At the r2SCAN level, the (0001) facet of Ti2W2B4C3 [#166] shows a workfunction of 5.10 eV.

According to derived from HSE06, and from the study of doping limits (r2SCAN, against HSE06's band edges), LiAgZnSiO4 [Pc] has an energy difference between the n-type and p-type doping limits of 1.03 eV.

According to r2SCAN, Zn3MoN4 [Pmn21] has a ΔH_f of -0.36 eV atom⁻¹.

At the r2SCAN level, the (11-24) surface of SrPd2Sn [P63/mmc] shows a workfunction of 3.48 eV.

According to r2SCAN+rVV10, 1T-PdTe2 (no spin) has a volume per atom of 24.5 Å3/atom. When PdTe2 (P-3m1) is measured, the volume is 23.90 Å³/atom (113 K, diffraction).

At the r2SCAN+rVV10 level, Li2Sn3O7 (lithium tin oxide) [#62] shows a ΔH_f of -1.92 eV atom⁻¹.

According to r2SCAN, the neutral point defect V_{O} in BiAlO4 (bismuth aluminum oxide) [#109] (O-rich) has a formation energy of 1.54 eV.

At the r2SCAN level, the (-122) surface of Ag5CuV2O8 [P1] shows a surface energy of 0.49 J/m².

At the r2SCAN level, the neutral point defect V_{N} in CaHfN2 (calcium hafnium nitride) [#227] shows a change in total cell magnetization due to one vacancy of 0.00 μ_B.

At the r2SCAN+rVV10 level, CsCuTe (cesium copper telluride) [#198] shows a weighted surface energy γ̄ (Wulff shape) of 0.29 J/m², a flatness of the Wulff polyhedron of 1, a degree of elongation of the equilibrium particle shape of 1, a particle sphericity from the Wulff construction of 0.94 and a 5 nm particle formation energy of -0.584 eV atom⁻¹.

At the r2SCAN level, the (112) facet of intermetallic Mn2CoSn [#44] (remark: on the second side of (112), nearest to Co and Mn) shows an E_FS(NH3 dissociation, adjacent fragments, r²SCAN) of -1.16 eV.

At the MS2 level, intermetallic NaLu6Pt7 [#148] shows a ΔH_f of -1.06 eV atom⁻¹.

At the r2SCAN level, the (311) facet of intermetallic Sc2MnRh [#225] shows a workfunction of 3.18 eV.

At the r2SCAN+U level, Mo3(P2O7)2 [#1] shows a ΔH_f of -2.25 eV atom⁻¹.

According to r2SCAN, Hf6C4S3 [P3m1] has a volume per atom of 15.4 Å3/atom.

According to r2SCAN, Hf4Sn2C3 (hafnium tin carbide) [#164] (no spin) has a volume per atom of 16.0 Å3/atom.

According to r2SCAN, the (012) facet of Ca2NiSi3 (calcium nickel silicide) [#70] (no spin) has a workfunction of 2.95 eV.

At the r2SCAN+rVV10 level, the (001) facet of CaHg3Cd3O6(OH)Cl [#12] shows an ionization energy (IE) calculated with a semilocal XC functional of 8.50 eV and a semilocal electron affinity χ = E_vac − E_C of 7.58 eV.

At the r2SCAN level, the (01-15) surface of SrY2Rh9 [R-3m] shows a surface energy of 1.85 J/m².

At the r2SCAN level, NaY2Au4 [I4/mmm] shows a net magnetic moment μ of 0.00 Bohr magnetons per atom.

According to r2SCAN, Rb2PdSi5S12 [#85] has a volume per atom of 28.6 Å3/atom.

According to r2SCAN+rVV10, the neutral point defect V_{S} in Ba2FeS4 (barium iron sulfide) [#11] (S-rich) has a formation energy of 1.17 eV.

At the r2SCAN+rVV10 level, VS2 (vanadium sulfide) [#143] shows a mass per unit volume of 3.48 g/cm³, a ΔE vs. competing phases of 36 meV/atom, a cohesive energy of the solid of 4.72 eV atom⁻¹ and a total density of states (TDOS) at E_F of 0.25 per eV per atom.

According to r2SCAN, intermetallic SrCa4Ni18 [#160] has a modulus of elasticity in shear of 41 GPa and a Young's modulus of 104 GPa.